First-principles data

ε-titanium monoxide (under biaxial strain of +0.75% in the (0001) plane) was studied in DFT (r2SCAN), where its volume equals 10.4 A^3/atom. In the lab, unstrained TiO (Fm-3m) shows a volume of 9.89 Å³/atom (diffraction).
trigonal Be1 Cd3 Mg2 Te6 (space group P3m1) (under biaxial strain of -1% in the (0001) plane) was studied in DFT (PBEsol), where its volume equals 31.6 A^3/atom.
Within r²SCAN+D3(BJ), rhombohedral Ba$_{2}$N (dibarium nitride) (space group R-3m) is found to have a volume of 34.7 A^3/atom. In experiments on it, the volume is 35.03 Å³/atom (293 K, diffraction).
Within DFT (r2SCAN), trigonal As4 B1 Ga3 (space group P3m1) is found to have a volume of 20.5 A^3/atom.